Au10In3 (P63/m): theory against experiment

Volume: calculated: r²SCAN 18.27 Å³/atom | lab: 17.71 Å³/atom (diffraction)